Simulation summary

bcc Pd / DFT-PBEsol / volume: 15 Å³/atom; vs measured: Pd (Fm-3m): volume 14.71 Å³/atom (diffraction)
skutterudite CoP3, -0.75% biaxial strain in the (111) plane / PET-MAD-S 1.6 (machine-learned potential) / energy relative to the unstrained cell: 1.539 meV/atom / mean in-plane stress, positive in tension: -2.260 GPa
TaMo3 [Immm] / DFT-PBEsol / density: 12.28 g/cm³ / mean distance to the nearest neighbour: 2.722 Å / lattice constant a: 3.165 Å / lattice constant b: 4.477 Å / lattice constant c: 8.950 Å / mean distance from the Ta site to its 8 nearest neighbours: 2.753 Å
Pt3Ni4Ge3Si [P3m1], +1.6% biaxial strain in the (0001) plane / DFT-PBEsol / density of states within about 0.4 eV of the Fermi level: 0.469 states/eV per atom / energy relative to the unstrained cell: 3.639 meV/atom / mean in-plane stress, positive in tension: 2.548 GPa
Sn3SiO8 [Immm], +0.75% biaxial strain in the (001) plane / DFT-PBE / hole mass (harmonic mean over directions): 1.507 m_e / energy relative to the unstrained cell: 1.885 meV/atom / mean in-plane stress, positive in tension: 3.357 GPa
K2ClBr [R-3m], +3% uniaxial strain along [11-20] / DFT-PBE / volume: 35 Å³/atom
zinc-blende GaAs [F-43m] / PET-OMat-S (machine-learned potential) (remark: without LO-TO splitting) / highest zone-center phonon frequency: 252 cm-1; vs measured: highest zone-centre phonon 267.5 cm⁻¹ (zone-centre TO phonon)
SnGeTe2 [Cm], -1% biaxial strain in the (100) plane / DFT-PBEsol / energy relative to the unstrained cell: 1.814 meV/atom / mean in-plane stress, positive in tension: -0.809 GPa
WSbCl [P-6m2] / revPBE / calculated band gap: 0.0 eV
YMnSi [P4/nmm] / PET-OMat-S (machine-learned potential) (remark: without LO-TO splitting) / highest zone-center phonon frequency: 345 cm-1
FeCo3 [C2/m] / PET-OMat-S (machine-learned potential) / lowest optical phonon at the zone centre (negative if imaginary): 125.3 cm⁻¹
Zr2PtSe6, sheet / DFT-HSE06 / electron affinity: 4.4 eV
CsCl-type NiMn, at 8 GPa / DFT-PBEsol / volume: 11 Å³/atom; vs measured: NiMn (Pm-3m) at ambient pressure: volume 13.23 Å³/atom (diffraction)
H2NiO2 [P-3m1], started as P-3m1 / SCAN / net magnetic moment: 0.4 μB/atom
KLaHf2O6 [P4/mmm] / DFT-PBEsol (remark: without LO-TO splitting) / highest zone-center phonon frequency: 785 cm-1
FePd3Ni3Al [P-4m2] / EAM (force field) / bulk modulus: 133 GPa
Ta3Nb4VN8 [Cm], +1.2% biaxial strain in the (001) plane / DFT-r2SCAN / lattice constant a: 16.42 Å / lattice constant b: 2.964 Å / lattice constant c: 7.599 Å / density: 10.38 g/cm³ / mean distance to the nearest neighbour: 2.194 Å / shortest distance from Ta to its first shell of neighbours: 2.187 Å
HfZrO4 [P-4m2], +2% uniaxial strain along [110] / PET-OMat-S+D3(BJ) (machine-learned potential) / energy relative to the unstrained cell: 5.805 meV/atom / uniaxial stress, positive in tension: 8.320 GPa
Li5TaO5 [C2/m], +0.75% uniaxial strain along [100] / PET-MAD-S 1.6 (machine-learned potential) / volume: 10 Å³/atom
B20 MnSi, -0.5% biaxial strain in the (001) plane / MACE-MPA-0 (machine-learned potential) / energy relative to the unstrained cell: 0.695 meV/atom / mean in-plane stress, positive in tension: -1.922 GPa
TaRuCoIn [P4mm] / PET-OMat-S (machine-learned potential) / bulk modulus: 167 GPa
TaN [P-62m], +3% biaxial strain in the (0001) plane / DFT-r2SCAN (remark: doubtful) / density of states within about 0.2 eV of the Fermi level: 0.091 states/eV per atom
Ta2Re2S5Se3 [Pm] / PBE+D3(BJ) / mean electron effective mass: 0.65 m_e
InGa3S4 [P3m1] / PBE+D3(BJ) / mean electron effective mass: 0.18 m_e
Si2N2O [Cmc2_1], -1% uniaxial strain along [100] / PET-MAD-S 1.6+D3(BJ) (machine-learned potential) / volume: 12 Å³/atom; vs measured: unstrained Si2N2O (Cmc21): volume 11.81 Å³/atom (diffraction)
SnAs2Se2Te2, 2D form, on the lattice of SnSb2Se2Te2 / DFT-r2SCAN (remark: doubtful) / density of states within about 0.2 eV of the Fermi level: 0.070 states/eV per atom
α-SrSi2, +0.75% biaxial strain in the (001) plane / SevenNet-0 (machine-learned potential) / volume: 24 Å³/atom; vs measured: unstrained SrSi2 (P4332): volume 23.04 Å³/atom (diffraction)
Sc4MnRu6Ge6 [Im-3m] / DFT-PBE / net magnetic moment: 0.2 μB/atom
Hg2ZnSTe2 [P3m1] / MACE-MPA-0+D3(BJ) (machine-learned potential) / volume: 30 Å³/atom
TaW [Cmmm] / DFT (LDA) / formation energy: -0.1 eV/atom
In2PAs [I-42d], +0.5% uniaxial strain along [001] / DFT (LDA) / energy relative to the unstrained cell: 0.112 meV/atom / uniaxial stress, positive in tension: 0.271 GPa
SrZnF4 [P4/mmm] / PET-MAD-S 1.6 (machine-learned potential) / formation energy: -3.3 eV/atom